Calculated properties

DFT (PBEsol) run on cubic HfCoSi (space group #216) finished: V/N = 15.6 Å³ per atom
BLYP run on cubic Sr3AsSb (space group #221), at 1.5 GPa (remark: doubtful: the gap is so narrow that the bands may be inverted) finished: mh* (harmonic average over directions) = 0.074 m_0
PBE+D3(BJ) run on tetragonal KH2N (space group #138) (remark: doubtful) finished: mh* (harmonic average over directions) = 4.617 m_0
CHGNet 0.3.0 (machine-learned potential) run on cubic ThRu2 (space group #227), -1% biaxial strain in the (001) plane finished: V/N = 18.8 Å³ per atom; vs observed: unstrained ThRu2 (Fd-3m): volume = 18.67 Å³/atom (diffraction)